With HSE06, we obtain for ordered CdS₀.₅Te₀.₅ (space group No. 31) (pressurized to 1 GPa) an a of 4.368 Å, a unit-cell parameter b of 8.782 Å, a unit cell dimension c of 6.132 Å, a mass per unit volume of 5.429 g/cm³, an average distance from each atom to its closest neighbor of 2.604 Å and a d_min(Cd–first shell) of 2.533 Å.
With HSE06, we obtain for kesterite Cu₂CdGeS₄ an effective mass of electrons of 0.19 m_e.
With LDA, we obtain for KGaSnSeS₃ (space group No. 1) an E_form of -0.77 eV/atom.
With TASK, we obtain for ordered Cs₀.₂₅K₀.₂₅Rb₀.₅MgP (space group No. 107) (ε_biax = -1% in the (100) plane) a calculated band-gap energy of 3.29 eV.
When MgGeN2 (Pna21) is measured, the band gap is 4.28 eV (film, optical transmittance). Calculations on MgGeN2 (space group R3m) (+3% biaxial strain in the (10-10) plane) with optB88-vdW (remark: doubtful: the gap is so narrow that the bands may be crossed or inverted) yield a calculated band-gap energy of 0.08 eV.
In experiments on unstrained LiO (P63/mmc), the optical gap is 3.0 eV (powder, 295 K, UV/Vis diffuse reflectance). Calculations on Föppl-structure LiO (-1.5% axial strain in the [112̄0] direction) with r2SCAN yield a calculated band-gap energy of 2.71 eV.
With PBEsol, we obtain for Ge₃As₄ (space group No. 176) a V/N of 26.3 Å^3/atom.
With HSE06, we obtain for BaIn₂ (space group No. 74) (remark: without LO-TO splitting) a top zone-centre optical mode of 140 cm-1.
Experiment gives LuAuSi (P-6m2) a volume of 18.79 Å³/atom (diffraction). With WC, we obtain for LuAuSi (space group No. 194) a V/N of 19.3 Å^3/atom.
With MACE-MPA-0 (machine-learned potential), we obtain for AgScSe₂ (space group No. 166) a V/N of 22.6 Å^3/atom.
With rVV10, we obtain for WOCl₄ (space group No. 79) a lowest optical-branch frequency at the BZ center (negative for an imaginary mode) of 83.46 cm-1.
Calculations on LaSe2 (space group Immm) (+1.5% biaxial strain in the (010) plane) with BLYP yield a strain energy of 3.038 meV per atom and a half-trace of the in-plane stress tensor (compression negative) of 0.980 GPa.
With HSE06, we obtain for BaCa₂I₅Br (space group No. 8) a calculated band-gap energy of 4.99 eV.
Calculations on ScBiS₂ (space group No. 1) with r2SCANh yield a calculated minimum direct energy gap of 1.277 eV.
With SevenNet-0 (machine-learned potential), we obtain for Rb2ThPbSeS3 (space group Pm) (remark: without LO-TO splitting) a top zone-centre optical mode of 258 cm-1.
With PET-OMAD-S (machine-learned potential), we obtain for inverse perovskite La₃InO a VRH shear modulus G of 23.95 GPa, an aggregate Young's modulus Y (VRH) of 63.91 GPa, a stiffness matrix element C11 of 111.7 GPa, a stiffness matrix element C12 of 40.57 GPa, a stiffness matrix element C44 of 18.30 GPa and a Voigt-Reuss-Hill Poisson ratio ν_VRH of 0.334.
With MS1, we obtain for CaSn₂O₅ (space group No. 15) a reciprocal of the direction-averaged inverse hole effective mass of 2.046 m_e.
With LDA, we obtain for ordered Sn₀.₅Ge₀.₅O₂ (space group No. 109) a calculated band-gap energy of 1.16 eV.
Calculations on KLa₂NbO₆ (space group No. 12) (ε_biax = +1.5% in the (010) plane) with r2SCAN yield a strain energy of 4.337 meV per atom and a half-trace of the in-plane stress tensor (compression negative) of 2.831 GPa.
With r2SCAN, we obtain for In₂Te (space group No. 12) (remark: doubtful) a lowest optical-branch frequency at the BZ center (negative for an imaginary mode) of 22.68 cm-1.
With r2SCAN, we obtain for Hg₂ZnSSe₂ (space group No. 156) a lowest optical-branch frequency at the BZ center (negative for an imaginary mode) of 14.34 cm-1.
With r2SCAN+D3(BJ), we obtain for ZnAgAsO₄ (space group No. 63) an E_form of -1.21 eV/atom.
With r2SCAN, we obtain for YSH (space group No. 194) (ε_biax = +1% in the (112̄0) plane) a lowest optical-branch frequency at the BZ center (negative for an imaginary mode) of 120.0 cm-1.
Calculations on TaPd₂Ni (space group No. 123) ((001)-plane biaxial strain: -3.6%, cell clamped out of plane) with HSE06 yield a DOS within ~0.2 eV of E_F of 0.535 states/eV per atom, a degree of spin polarisation around E_F of 75.92 %, a largest on-site spin moment of 0.427 Bohr magnetons, a strain energy of 64.09 meV per atom and a half-trace of the in-plane stress tensor (compression negative) of -22.06 GPa.
With r2SCAN+D3(BJ)-ATM, we obtain for CaV₂PdO₈ (space group No. 147) a V/N of 12.9 Å^3/atom.
Calculations on TiHfNbC₃ (space group No. 44) with PBEsol yield a bulk resistivity at room temperature of 19.0 uOhm cm.
With r2SCAN, we obtain for BeZnSe₂ (space group No. 33) (pressurized to 3 GPa) a lowest optical-branch frequency at the BZ center (negative for an imaginary mode) of 68.21 cm-1, an ε_∞ (isotropic average) of 5.991 and an orientationally averaged refractive index in the long-wavelength limit of 2.448.
With PBEsol, we obtain for LaAgCdP₂ (space group No. 156) an E_form of -0.72 eV/atom.
Calculations on Fr2WOCl5 (space group I4mm) (+1% biaxial strain in the (001) plane) with PET-MAD-S 1.6 (machine-learned potential) yield a V/N of 30.1 Å^3/atom.
Calculations on GeSi₂ (space group No. 164) (ε_biax = +3% in the (0001) plane) with WC yield a calculated minimum direct energy gap of 0.415 eV.
Calculations on ordered BaMg₀.₅Cd₁.₅Ge₂ (space group No. 21) (ε_biax = +1% in the (001) plane) with r2SCAN yield a V/N of 25.2 Å^3/atom.
With HSEsol+SOC, we obtain for Pt₃Zn (space group No. 65) a calculated band-gap energy of 0.00 eV.